When Sc2WC2 (C2/c) is calculated with DFT (PBEsol) (remark: without LO-TO splitting), the maximum zone-center phonon frequency (no LO-TO splitting) is 740 cm-1.

When LaHfRh2 (P4/mmm) is calculated with DFT (PBEsol) (remark: without LO-TO splitting), the maximum zone-center phonon frequency (no LO-TO splitting) is 169 cm-1.

We ran rVV10 on 2H-MoTe2 (P63/mmc) (remark: without LO-TO splitting) and found that its maximum zone-center phonon frequency (no LO-TO splitting) is 273 cm-1. In experiments on MoTe2 (P63/mmc), the highest zone-centre phonon is 290 cm⁻¹ (micro-Raman).

We ran DFT (PBEsol) on orthorhombic Ga$_{5}$ZnMg$_{2}$ (Cmmm, #65) (remark: without LO-TO splitting) and found that its maximum zone-center phonon frequency (no LO-TO splitting) is 246 cm-1.

We ran rVV10 on laitakarite (Bi$_{4}$Se$_{3}$) (R$\bar{3}$m, #166) (+3% biaxial strain in the (0001) plane, other dimensions held) (remark: without LO-TO splitting) and found that its maximum zone-center phonon frequency (no LO-TO splitting) is 143 cm-1.

When rhombohedral ordered BeS$_{0.2}$Te$_{0.8}$ (R3m, #160) is calculated with DFT (PBEsol) (remark: without LO-TO splitting), the maximum zone-center phonon frequency (no LO-TO splitting) is 592 cm-1.

When tetragonal GaCuCl$_{4}$ (I$\bar{4}$, #82) (+1% biaxial strain in the (001) plane) is calculated with DFT (PBEsol) (remark: without LO-TO splitting), the maximum zone-center phonon frequency (no LO-TO splitting) is 353 cm-1.

We ran DFT (PBEsol) on orthorhombic ordered Cd$_{0.25}$Mg$_{0.75}$Te (Pmm2, #25) (remark: without LO-TO splitting) and found that its maximum zone-center phonon frequency (no LO-TO splitting) is 272 cm-1.

We ran PET-OMAD-S (machine-learned potential) on K2ZnSe2 (Ibam) (on the lattice of K2ZnTe2) (remark: without LO-TO splitting) and found that its maximum zone-center phonon frequency (no LO-TO splitting) is 197 cm-1.

When TaV2N (C2/m) is calculated with DFT (PBEsol) (remark: without LO-TO splitting), the maximum zone-center phonon frequency (no LO-TO splitting) is 724 cm-1.

We ran r2SCAN meta-GGA on tetragonal AlNi$_{2}$Pd (P4/mmm, #123) (-1.5% uniaxial strain along [001], other dimensions held) (remark: without LO-TO splitting) and found that its maximum zone-center phonon frequency (no LO-TO splitting) is 315 cm-1.

We ran PET-OMat-S (machine-learned potential) on monoclinic AlGa$_{2}$N$_{2}$Sb (Cm, #8) (remark: without LO-TO splitting) and found that its maximum zone-center phonon frequency (no LO-TO splitting) is 694 cm-1.